First-principles data

r²SCAN0 gives Ba$_5$(BO$_3$)$_3$F (Pnma) a formation energy of -3.2 eV per atom. r²SCAN+D3 predicts that hexagonal lanthanum oxide (P$\bar{3}$m1) has a formation energy of -3.7 eV per atom. In the lab, La2O3 (P-3m1) shows a formation enthalpy of -1793.7 kJ/mol, or -3.7181 eV/atom (A-type, 298 K). rev-vdW-DF2 gives Ba$_3$Bi$_2$TeO$_9$ (P$\bar{3}$c1) a formation energy of -2.1 eV per atom. optB88-vdW predicts that Gd$_5$Si$_3$ (P6$_3$/mcm) has a formation energy of -0.7 eV per atom. r²SCAN+rVV10 gives L21 Cu$_2$MnAl a formation energy of -0.2 eV per atom. HSEsol gives Zr$_5$Sn$_3$ (P6$_3$/mcm) a formation energy of -0.7 eV per atom. When it is measured, the formation enthalpy is -569.6 kJ/mol (direct synthesis calorimetry). BLYP gives tetragonal cesium superoxide (I4/mmm) a formation energy of -0.9 eV per atom. As measured, it has a formation enthalpy of -286 kJ/mol, or -0.989 eV/atom (298 K, Kubaschewski thermochemical tables). MS2 predicts that magnesite (MgCO3) (R-3c) has a formation energy of -2.1 eV per atom. In the lab, MgCO3 (R-3c) shows a formation enthalpy of -1095.8 kJ/mol, or -2.2714 eV/atom (magnesite, 298.15 K). r²SCAN+D3 gives berthierite (FeSb$_2$S$_4$) (remark: D3 may have made this false) a formation energy of -0.4 eV per atom. In the lab, FeSb2S4 (Pnma) shows a formation enthalpy of -256.2 kJ/mol (298.15 K, critical compilation of equilibrium and calorimetric data). rVV10 gives α-gallium fluoride a formation energy of -2.7 eV per atom. When it is measured, the formation enthalpy is -1163 kJ/mol (hexagonal). BEEF-vdW, with its ensemble's spread gives silver tungstate (Ag$_2$WO$_4$) (Pnn2) a formation energy of -1.3 eV per atom. In the lab, Ag2WO4 (phase not stated) shows a formation enthalpy of -221.2 kcal/mol (298 K). B3LYP predicts that Si2ON2 (Cmc21) has a formation energy of -1.7 eV per atom. Experiment gives it a formation enthalpy of -925 kJ/mol (sinoite, 298.15 K). BEEF-vdW gives B1 strontium oxide a formation energy of -2.8 eV per atom. In the lab, it shows a formation enthalpy of -144.4 kcal/mol (298 K). PBE0 gives TaNi3 (P21/m) a formation energy of -0.3 eV per atom. DFT (PBEsol) predicts that silver orthoperiodate (Ag$_5$IO$_6$) (R$\bar{3}$c) has a formation energy of -0.2 eV per atom. hybrid DFT (HSE06) gives EuAuSb (P6$_3$/mmc) a formation energy of -1.0 eV per atom.